Calculated properties

DD-RSH-CAM gives ordered In0.5Ga0.5P0.5As0.5 in Pmm2 a theoretical lowest direct band-gap energy E_dir of 1.057 eV.
DD-r2SCANH predicts that ordered Lu2Si1.5Ge0.5O7 in Pm has a theoretical lowest direct band-gap energy E_dir of 8.010 eV.
MS-PBEl gives Rb2SeO2F4 in I4/mmm a theoretical lowest direct band-gap energy E_dir of 3.360 eV.
HSE06 predicts that γ-CuI (at 0.5 GPa) has a theoretical lowest direct band-gap energy E_dir of 2.759 eV. In the lab, CuI (sphalerite, F-43m) at ambient pressure shows a band gap of 3.06 eV (298 K).
HSE06 gives Li3BiSe3S in Cm a theoretical lowest direct band-gap energy E_dir of 1.629 eV.
evGW0@r2SCAN gives Cu2CdSiS2Te2 in Fmm2 (at 2 GPa) a theoretical lowest direct band-gap energy E_dir of 1.147 eV.
DD-RSH-CAM gives MgSiO3 in P21/m a theoretical lowest direct band-gap energy E_dir of 9.679 eV. Experimentally, MgSiO3 (enstatite, Pbca) has a band gap of 8.8 eV (300 K, normal-incidence specular reflectance).
HSE06 predicts that RbSrSbCl6 in P312 has a theoretical lowest direct band-gap energy E_dir of 4.480 eV.
CAM-B3LYP predicts that ZnAlAsS in R3m (on the lattice of ZnAlPS) has a theoretical lowest direct band-gap energy E_dir of 5.185 eV.
HSE06 gives MgTl2SiSe4 in I-42m (+2% biaxial strain in the (001) plane, other dimensions held) a theoretical lowest direct band-gap energy E_dir of 1.370 eV, an E_strained − E_unstrained of 3.630 meV per atom and a mean in-plane normal stress in the tension-positive convention of 1.018 GPa.
HSE06 gives CuAlTe2 in I-42d a theoretical lowest direct band-gap energy E_dir of 2.223 eV. Measurements on it find a band gap of 2.06 eV (approximate).
DD-r2SCANH gives cubic CeO2 (-1% biaxial strain in the (001) plane) a theoretical lowest direct band-gap energy E_dir of 3.473 eV. As measured, unstrained CeO2 (fluorite, Fm-3m) has a smallest direct gap of 3.37 eV (powder, diffuse reflectance).
PBEsol predicts that trigonal silver dicyanamide (AgC2N3) (+6.75% shear strain between [0001] and [11-20]) has a theoretical lowest direct band-gap energy E_dir of 3.026 eV.
HISS predicts that Ba2SeH2 in I4/mmm has a theoretical lowest direct band-gap energy E_dir of 3.300 eV, a G_Hill of 18.89 GPa, a polycrystalline Young's modulus (Hill) of 48.55 GPa, a stiffness matrix element C11 of 83.81 GPa, a stiffness matrix element C12 of 12.04 GPa and a stiffness matrix element C13 of 20.53 GPa.
B1WC gives In2GaAl2As5 in R3m (at 1 GPa) a theoretical lowest direct band-gap energy E_dir of 1.052 eV.
r2SCAN50 gives YAgOS in R-3m a theoretical lowest direct band-gap energy E_dir of 4.738 eV.
rVV10 gives Sn3SeS5 in R3 (-1.5% uniaxial strain along [11-20]) a theoretical lowest direct band-gap energy E_dir of 1.018 eV.
evGW@r2SCAN gives LaAlBr6 in Fm-3m a theoretical lowest direct band-gap energy E_dir of 5.767 eV.
r2SCAN gives Ba2Ag5LaSe5S in Cm a theoretical lowest direct band-gap energy E_dir of 1.644 eV.
TASK gives ordered In0.4Al0.6As in Imm2 a theoretical lowest direct band-gap energy E_dir of 2.246 eV.
SCAN0 predicts that LuCuSe2 in C2/m has a theoretical lowest direct band-gap energy E_dir of 3.000 eV.
CAM-B3LYP gives SnBrI3 in P21 (at 3 GPa) a theoretical lowest direct band-gap energy E_dir of 4.631 eV.
SCAN0 predicts that gahnite (ZnAl2O4) has a theoretical lowest direct band-gap energy E_dir of 7.128 eV.
PBEsol gives ordered Cs0.5K1.5Te in P-4m2 a theoretical lowest direct band-gap energy E_dir of 2.022 eV.